formula & space group & case & theory & remark & result & observed \\
\hline
NbZrTa2Si2 & I4mm & - & r2SCAN meta-GGA & - & lowest q = 0 optical phonon frequency ν_opt (minus sign if imaginary) 122.9 cm⁻¹ & - \\
magnesium dicarbide (MgC2) & P42/mnm & +1.6% (110) biaxial strain, out-of-plane dimension fixed & DFT (PBEsol) & - & lowest q = 0 optical phonon frequency ν_opt (minus sign if imaginary) -119.1 cm⁻¹; average high-frequency dielectric constant 4.232; directionally averaged long-wavelength refractive index 2.057 & - \\
Pd2AgZn6 & P-62m & - & MACE-MPA-0 (machine-learned potential) & - & lowest q = 0 optical phonon frequency ν_opt (minus sign if imaginary) 19.65 cm⁻¹ & - \\
YPdLi4 & F-43m & - & DFT (PBEsol) & - & lowest q = 0 optical phonon frequency ν_opt (minus sign if imaginary) 54.58 cm⁻¹ & - \\
MgRuPd2 & P4/mmm & - & DFT (PBEsol) & - & lowest q = 0 optical phonon frequency ν_opt (minus sign if imaginary) 125.2 cm⁻¹ & - \\
ScGaAl3N5 & Imm2 & - & DFT (PBEsol) & - & lowest q = 0 optical phonon frequency ν_opt (minus sign if imaginary) 126.8 cm⁻¹; average high-frequency dielectric constant 5.426; directionally averaged long-wavelength refractive index 2.329 & - \\
TiSi3C4 & Pmm2 & - & DFT (PBEsol) & - & lowest q = 0 optical phonon frequency ν_opt (minus sign if imaginary) 188.9 cm⁻¹; average high-frequency dielectric constant 10.26; directionally averaged long-wavelength refractive index 3.204 & - \\
gamma-Ge3N4 & Fd-3m & at 10 GPa & DFT (PBEsol) & - & lowest q = 0 optical phonon frequency ν_opt (minus sign if imaginary) 154.2 cm⁻¹; average high-frequency dielectric constant 6.610; directionally averaged long-wavelength refractive index 2.571; optical anisotropy Δn (n_e − n_o) 0.000 & Ge3N4 (Fd-3m) at ambient pressure: refractive index = 2.4 (Brillouin scattering combined with laser ultrasonics) \\
Sr4SnTe5 & I4/mmm & - & MACE-MPA-0 (machine-learned potential) & - & lowest q = 0 optical phonon frequency ν_opt (minus sign if imaginary) -67.54 cm⁻¹ & - \\
Hg3NCl3 & Pm & - & DFT (PBEsol) & - & lowest q = 0 optical phonon frequency ν_opt (minus sign if imaginary) 16.46 cm⁻¹ & - \\
yttrium dialuminide (YAl2) & P6/mmm & - & DFT-LDA & - & lowest q = 0 optical phonon frequency ν_opt (minus sign if imaginary) 155.7 cm⁻¹ & - \\
Ga2AlP3 & P3m1 & in the unit cell of Ga2AlAs3 & DFT (PBEsol) & - & lowest q = 0 optical phonon frequency ν_opt (minus sign if imaginary) 50.87 cm⁻¹ & - \\
W2Se3Te & P3m1 & under biaxial strain of -1.5% in the (0001) plane & r2SCAN+rVV10 & - & lowest q = 0 optical phonon frequency ν_opt (minus sign if imaginary) 22.02 cm⁻¹ & - \\
2H-TaS2 & P63/mmc & +1.5% biaxial strain in the (0001) plane & rVV10 & - & lowest q = 0 optical phonon frequency ν_opt (minus sign if imaginary) 25.53 cm⁻¹ & - \\
MnNiPtAl & F-43m & - & HSE06 hybrid DFT & doubtful: the run may have ended in a false, metastable or unconverged electronic or spin state & lowest q = 0 optical phonon frequency ν_opt (minus sign if imaginary) 152.1 cm⁻¹ & - \\
Hf2SnS2Se4 & P3m1 & - & rVV10 & - & lowest q = 0 optical phonon frequency ν_opt (minus sign if imaginary) 17.63 cm⁻¹ & - \\
B11 TiAu & - & under uniaxial strain of +1.6% in the [001] direction & DFT (PBEsol) & - & lowest q = 0 optical phonon frequency ν_opt (minus sign if imaginary) 103.1 cm⁻¹ & - \\
In3AlAs4 & R3m & - & DFT-LDA & - & lowest q = 0 optical phonon frequency ν_opt (minus sign if imaginary) 36.53 cm⁻¹ & - \\
Ca2CoPt3 & R-3m & - & DFT (PBEsol) & not the ground state & lowest q = 0 optical phonon frequency ν_opt (minus sign if imaginary) 80.97 cm⁻¹ & - \\
TaVCr4Ga2 & I4/mmm & - & MACE-MPA-0 (machine-learned potential) & - & lowest q = 0 optical phonon frequency ν_opt (minus sign if imaginary) 117.2 cm⁻¹ & - \\
NbW3Mo2C3 & P3m1 & - & DFT (PBEsol) & - & lowest q = 0 optical phonon frequency ν_opt (minus sign if imaginary) 63.44 cm⁻¹; phonon contribution to the basal-plane electrical resistivity at 300 K 15.99 μΩ cm; c-axis electron-phonon resistivity at 300 K 12.21 μΩ cm; electron-phonon mass enhancement parameter λ 0.409; mean free path l_e of conduction electrons at 300 K 7.262 nm & - \\
nickel monogermanide (NiGe) & P213 & in the unit cell of NiSi & PET-MAD-S 1.6 (machine-learned potential) & - & lowest q = 0 optical phonon frequency ν_opt (minus sign if imaginary) 121.5 cm⁻¹ & - \\
Ga2PSb & Cm & - & DFT (PBEsol) & - & lowest q = 0 optical phonon frequency ν_opt (minus sign if imaginary) 44.73 cm⁻¹ & - \\
Ga3PAsSb & Cm & - & DFT (PBEsol) & - & lowest q = 0 optical phonon frequency ν_opt (minus sign if imaginary) 40.43 cm⁻¹ & - \\